DFT results

[r2SCAN] ordered WSi1.5Ge0.5 [No. 38], -1.2% uniaxial strain along [100]: mean atomic volume = 13.7 A^3/atom
[GAM] Cu2ZnSiO4 [No. 12]: electron effective mass m* = 0.47 m0
[HSE12s] intermetallic FePt3Cu2 [No. 123]: N(E) within ~0.2 eV of EF = 0.155 states/eV per atom, spin polarization ratio near the Fermi energy = 6.44 %, maximum site-projected spin moment = 3.933 μ_B
[r²SCAN+rVV10] Cr2Br7Cl [Cm]: mean atomic volume = 27.5 A^3/atom
[sX-LDA] cubic Ag3PO4, +1.6% uniaxial strain along [001], other dimensions held: energy at which optical absorption first reaches 10 per micrometre = 4.908 eV, reflectance (589 nm) = 10.10 %, index of refraction n for 589 nm light = 1.931, extinction coefficient k at 589 nm = 0.023, index of refraction n for 193 nm light = 2.321, extinction coefficient k at 193 nm = 0.523; vs measured: unstrained Ag3PO4 (P-43n): refractive index = 1.975 (powder, at 589 nm, grain immersion in index oils)
[OFR2] TcAgF6 (technetium silver fluoride) [No. 148] (remark: doubtful: it includes the strain energy of another functional's geometry): heat of formation = -1.77 eV per atom
[PBEsol] Hg3Mg3SSe5 [No. 156]: calculated density = 5.643 g/cm³, mean nearest-neighbour distance = 2.584 Å, lattice constant a = 4.256 Å, c = 20.66 Å, mean bond length between the Mg site and its 4 nearest neighbours = 2.579 Å
[vdW-DF3-opt2] SrTiH4 (strontium titanium hydride) [No. 166] (remark: without LO-TO splitting): highest Γ-point phonon frequency = 1515 cm^-1
[PBEsol] GdYSb2 (gadolinium yttrium antimonide) [No. 166]: calculated density = 7.003 g/cm³, mean nearest-neighbour distance = 3.070 Å, lattice constant a = 4.346 Å, c = 21.29 Å, mean bond length between the Sb site and its 6 nearest neighbours = 3.073 Å
[MACE-MPA-0 (machine-learned potential)] intermetallic MgAuAg [No. 107]: mean atomic volume = 18.3 A^3/atom
[HSE06] PbCd3S4 (lead cadmium sulfide) [No. 6], +1.5% biaxial strain in the (001) plane: calculated band gap Eg = 1.64 eV
[SevenNet-0 (machine-learned potential)] Be3Zn3Se4Te2 [No. 156]: heat of formation = -0.59 eV per atom